Neutral boron in an interstitial position in lanthanum rhodium germanide La2Rh3Ge (R-3m) (24-atom cell) was studied in r2SCAN, where its density of states within about 0.4 eV of the Fermi level equals 0.510 states/eV per atom.
The (11-20) surface plane of hafnium zirconium nitride HfZrN (P3m1) (8.1 Å film) was studied in mBEEF, where its density of states within about 0.2 eV of the Fermi level equals 0.635 states/eV per atom.
Within HSE06, the yttrium rhodium arsenide YRh2As2 (P4/nmm) (remark: doubtful: it includes the strain energy of another functional's geometry) is found to have a formation energy of -1.11 eV/atom.
A beryllium substitutional on germanium in D019 Mn3Ge (1 in 6) was studied in PBEsol, where its density of states within about 0.4 eV of the Fermi level equals 1.246 states/eV per atom, its spin polarisation near the Fermi level equals 39.50 %, its net spin moment of the cell equals 22.23 μB and its largest spin moment on one atom equals 1.579 μB.
Within r2SCAN, AgCu6 (Immm) is found to have a lattice constant a of 2.646 Å, a lattice constant b of 3.474 Å, a lattice constant c of 18.77 Å, a density of 9.415 g/cm³, a mean distance to the nearest neighbour of 2.529 Å and a shortest distance between two atoms of 2.508 Å.
Within r2SCAN, the (010) surface of Ga2Al2PSb3 (Cm) (6.3 Å film) is found to have an ionization energy of 5.14 eV.
MgAg2SiTeS3 (Cm) was studied in PBEsol, where its hole mass (harmonic mean over directions) equals 0.737 m_e, its shear modulus (Hill average) equals 16.11 GPa, its Young's modulus (Hill average) equals 44.11 GPa, its highest zone-centre vibration of the computed cell equals 488.8 cm⁻¹, its energy of mixing from MgAg2SiTe4 and MgAg2SiS4 in the I-42m structure equals 19.86 meV/atom and its Poisson's ratio (Hill average) equals 0.369.
Within SevenNet-0 (machine-learned potential), La3Al4Sn2 (C2/m) is found to have an elastic Debye temperature of 216.6 K.
A neutral phosphorus monovacancy (next to 4 Al) in GaAl4P2As3 (Imm2) (30-atom cell) was studied in vdW-DF-C09 (remark: doubtful), where its computed gap between filled and empty levels equals 0.000 eV.
A neutral gallium monovacancy (site 2 of 5) in Ga5N3P2 (R3m) (30-atom cell, from the pure elements) was studied in mBEEF (remark: doubtful: it includes the strain energy of another functional's geometry), where its formation energy equals 5.08 eV.
Within r²SCAN+rVV10, the (1 0 0) surface plane of molybdenum phosphide MoP2 (Cmc21) (6.2 Å film) is found to have a surface energy of 2.67 J/m2.
A sheet of PbZnTe2 (P3m1) (1 layer) was studied in rVV10, where its computed band gap equals 1.15 eV.
Within HSE06, the (0 1 0) surface plane of Ca-Mg-Zn compound CaMg3Zn (P21/m) (4.3 Å film) (remark: doubtful) is found to have a density of states within about 0.2 eV of the Fermi level of 0.618 states/eV per atom.
Within r2SCAN, the potassium sodium iridium hydride K2NaIrH6 (Fm-3m) is found to have a formation energy of -0.46 eV/atom.
Te substituting for Sn in rutile SnO2 (P42/mnm) (1 in 8) was studied in HSE06, where its computed widest gap near the Fermi level equals 1.781 eV and its computed gap between filled and empty levels equals 1.781 eV. When undoped SnO2 (P42/mnm) is measured, the band gap is 3.6 eV (300 K, optical).
A neutral zinc monovacancy (site 3 of 3) in Sr-Au-Zn-Sn compound Sr2AuZn4Sn3 (P-4m2) (30-atom cell) was studied in r2SCAN, where its mean outward shift of the defect site's first shell of neighbours equals -0.145 Å and its largest shift of a host atom equals 0.307 Å.
Within r2SCAN, the (100) surface of Sr2CoWO6 (I4/m) (11.0 Å film) (remark: not the ground state) is found to have a mean distance to the nearest neighbour of 1.990 Å, a distance between the film's outermost nuclei of 11.00 Å and a shortest distance between two atoms of 1.766 Å.
In2AlN3 (Cm) was studied in WC, where its computed widest gap near the Fermi level equals 0.661 eV and its computed gap between filled and empty levels equals 0.661 eV.
Pb3S2Se (P21/m) was studied in PET-MAD-S 1.6 (machine-learned potential), where its volume equals 27.7 Å³/atom.
Within optB88-vdW, the gallium lutetium oxide GaLuO3 (Cmcm) (remark: doubtful: it includes the strain energy of another functional's geometry) is found to have a formation energy of -3.00 eV/atom.
Pb2SnSTe2 (P3m1) was studied in LDA (remark: doubtful: it includes the strain energy of another functional's geometry), where its formation energy equals -0.38 eV/atom.
A neutral O vacancy (site 3 of 6) in MgZn7O8 (Cm) (32-atom cell) was studied in r2SCAN, where its mean outward shift of the defect site's first shell of neighbours equals -0.133 Å and its largest shift of a host atom equals 0.250 Å.
The (0 0 1) surface plane of potassium indium bromide K4InBr5 (I4/m) (6.5 Å film) was studied in HSE06, where its computed smallest direct gap equals 4.604 eV.
Within HSE06, the V-Pd-Cu compound VPd6Cu5 (Cmmm) is found to have a computed band gap of 0.00 eV.
the bismuth aluminum oxide BiAlO3 (Pcca) was studied in MACE-MPA-0 (machine-learned potential), where its volume equals 13.9 Å³/atom.
Within HSE06, the (110) surface of Rb2VF2Cl4 (C2/m) (16.8 Å film) is found to have a surface energy of 0.06 J/m2.
Within PET-OMAD-S (machine-learned potential), the magnesium cadmium zinc sulfide Mg2CdZnS4 (Cm) is found to have a bulk modulus of 61 GPa.
the lead aluminum titanium oxide PbAl2TiO6 (C2/c) was studied in PBEsol, where its hole mass (harmonic mean over directions) equals 1.439 m_e.
A cadmium substitutional on scandium in lanthanum scandium thallium selenide LaScTl2Se4 (P2/m) (1 in 4) was studied in HSE06, where its substitution energy equals 4.14 eV.
Within PBEsol, NdB3O6 (C2/c) is found to have a largest spin moment on one atom of 2.894 μB.
Within LDA, the calcium magnesium vanadium oxide Ca2MgV2O8 (R-3m) is found to have a computed band gap of 3.38 eV.
Within HISS, the (0 1 0) surface plane of thallium cadmium bromide TlCdBr3 (Pnma) (6.1 Å film) is found to have an electron affinity of 2.92 eV.